First-principles data

Experiment gives H2MgO2 (P-3m1) a volume of 8.20 Å³/atom (diffraction). When brucite H2MgO2 (P-3m1) is calculated with MACE-MPA-0+D3(BJ) (machine-learned potential), the V/N is 8.0 Å3/atom.
When InGaAs2 (C2) is calculated with DFT-PBE, the V/N is 26.6 Å3/atom.
When BiSbSTe2 (C2/m) is calculated with PET-OMat-S+D3(BJ) (machine-learned potential), the V/N is 29.9 Å3/atom.
When TaNbW2O8 (Cmm2) is calculated with DFT-PBEsol, the V/N is 11.4 Å3/atom.